orthorhombic IF (Cmcm) by RS-DDH+SOC -> theoretical band-gap energy 3.21 eV
orthorhombic CsRbLi2Hg2Te4 (Cmm2) by AM05 -> theoretical band-gap energy 1.59 eV
orthorhombic Ag3TaSe2Te2 (Cmm2) by hybrid DFT (HSE06) -> theoretical band-gap energy 2.03 eV
Mg3HgS4 (P-43m), -1.5% uniaxial strain along [001] by DFT-LDA -> theoretical band-gap energy 1.94 eV
tetragonal Al3P2Sb (I-4m2), +2% uniaxial strain parallel to [001] by GW (G0W0@r²SCAN) -> theoretical band-gap energy 1.61 eV
rhombohedral BaSbO3 (R-3) by vdW-DF2 -> theoretical band-gap energy 0.70 eV [experiment: BaSbO3 (breathing-distorted cubic perovskite, Fm-3m): smallest direct gap = 2.54 eV (powder, 300 K, diffuse reflectance spectroscopy)]
hexagonal ScInO2 (P63/mmc) by HSE03 -> theoretical band-gap energy 0.27 eV
tetragonal InNi2Si2 (I4/mmm) by DFT-LDA -> theoretical band-gap energy 0.00 eV